- RbLi2YCl6 [R-3]: PBEsol computed smallest valence-to-conduction band gap at the same k-point 5.321 eV
- ordered PbS0.25Se0.5Te0.25 [P4/mmm, #123], (001) plane strained biaxially by +1%, remaining dimensions unchanged: PET-MAD-S 1.6 (machine-learned potential) (remark: without LO-TO splitting) top zone-centre optical mode 186 cm⁻¹
- Ni4AgSb [C2/m, #12]: LDA V/N 12.5 A^3/atom
- MgAgAl4 [C2/m]: TASK electronic density of states near the Fermi level (within about 0.2 eV) 0.322 states/eV per atom
- La2TiInO6 [R-3, #148]: CAM-B3LYP C11 215.8 GPa, C12 237.8 GPa, C13 99.31 GPa, C33 238.5 GPa, C44 -15.29 GPa, maximum spin magnetic moment on a single atom 0.757 Bohr magnetons
- Ti2SiMoC4 [P3m1, #156]: PBEsol (remark: without LO-TO splitting) top zone-centre optical mode 756 cm⁻¹
- Fe6InSi [P4/mmm, #123]: r2SCAN (remark: doubtful: it relaxed to a cell whose proportions differ from the given one's by over 8%) C13 141.2 GPa, C33 165.3 GPa, C44 111.4 GPa, maximum spin magnetic moment on a single atom 2.746 Bohr magnetons, Poisson's ratio (Voigt–Reuss–Hill average) 0.351, aggregate compressional wave velocity VP 5.361 km/s
- ordered TaTiGe0.5Si0.5 [P4mm, #99], lattice parameters set to Zr2Ti2GeSi values: HSE06 electronic density of states near the Fermi level (within about 0.2 eV) 0.559 states/eV per atom
- Cr2SiMoC4 [P3m1, #156]: LAK electronic density of states near the Fermi level (within about 0.2 eV) 0.349 states/eV per atom, spin polarisation in the vicinity of the Fermi level 37.05 %, maximum spin magnetic moment on a single atom 2.324 Bohr magnetons
- TiMoN2 [P-6]: r2SCAN+SOC V/N 10.4 A^3/atom
- La2AsSe [R-3m]: r2SCAN+D3(BJ)-ATM E_form -2.12 eV atom⁻¹
- magnesium orthosilicate [Cmc2_1, #36]: PBEsol V/N 8.7 A^3/atom; vs experiment: Mg2SiO4 (Pnma): volume 10.36 Å³/atom (295 K, diffraction)
- SnSi2 [Imma, #74], (001)-plane biaxial strain: -2.25%: MS-B86bl electronic density of states near the Fermi level (within about 0.2 eV) 0.135 states/eV per atom
- BaPbPtO3 [C2/m, #12]: r2SCAN V/N 17.0 A^3/atom
- Cs2Zn2SnTe4 [C2/m]: PET-OMAD-S (machine-learned potential) Hill shear modulus 12.34 GPa, Young's modulus (Voigt–Reuss–Hill average) 31.11 GPa, Poisson's ratio (Voigt–Reuss–Hill average) 0.261, aggregate compressional wave velocity VP 2.640 km/s, vt (polycrystal) 1.503 km/s, Debye temperature from elastic constants 152.6 K
- BaSnWO6 [P312, #149]: MS-PBEl V/N 16.2 A^3/atom
- Na4BaAs2 [R-3m]: PBEsol (remark: doubtful) ε(0) 23.6
- ordered In1.5Al0.5O3 [R3, #146]: MACE-MPA-0 (machine-learned potential) Hill shear modulus 75.54 GPa, Young's modulus (Voigt–Reuss–Hill average) 196.6 GPa, C11 295.7 GPa, C12 138.8 GPa, C13 100.5 GPa, C33 234.3 GPa
- Hf2CuPd [Fm-3m, #225]: HSE06 (remark: without LO-TO splitting) top zone-centre optical mode 135 cm⁻¹
- Mn2CoSn [F-43m], -1% biaxial strain in the (111) plane: HSE06 computed band-gap energy 0.00 eV
- NiAsSe [Pmn2_1, #31]: HISS computed band-gap energy 0.00 eV
- PdAuSb2 [P-3m1, #164]: PBEsol E_form -0.26 eV atom⁻¹
- CsKZnSiTe4 [I222]: ωB97X formation energy referenced to the I-42m phases of Cs2ZnSiTe4 and K2ZnSiTe4 8.837 meV/atom
- Ba3In2O6 [I4/mmm, #139], uniaxially strained by +2% along [110], zero transverse strain: MACE-MPA-0 (machine-learned potential) energy relative to the unstrained structure 3.629 meV/atom, applied uniaxial stress (σ > 0 for tension) 3.139 GPa
- MgNi [P4/mmm]: HISS frequency of the lowest Γ-point optical mode (negative values denote imaginary frequencies) 270.7 cm⁻¹
- Hf2PdTe3Se3 [R3]: r2SCAN+rVV10 frequency of the lowest Γ-point optical mode (negative values denote imaginary frequencies) 54.51 cm⁻¹
- lanthanum tantalate [C2/m, #12]: r2SCAN E_form -3.39 eV atom⁻¹
- Cd3SbClI2 [Pm, #6]: rSCAN (remark: doubtful: it includes the strain energy of another functional's geometry) E_form -0.67 eV atom⁻¹
- cubic inverse perovskite Ca3GeO: SevenNet-0 (machine-learned potential) frequency of the lowest Γ-point optical mode (negative values denote imaginary frequencies) 86.70 cm⁻¹
- tin diselenide [R-3m, #166], at 1.5 GPa: HSE06 computed band-gap energy 0.73 eV; vs experiment: SnSe2 (P-3m1) at ambient pressure: band gap 1.21 eV (300 K, piezoreflectance)
- Hf4Ga3Si5 [Cm]: r2SCAN electronic density of states near the Fermi level (within about 0.4 eV) 0.307 states/eV per atom
- TiNiIn [P63/mmc], on the lattice of TiPtIn: HSE06 electronic density of states near the Fermi level (within about 0.2 eV) 0.540 states/eV per atom, spin polarisation in the vicinity of the Fermi level -0.25 %, maximum spin magnetic moment on a single atom 0.043 Bohr magnetons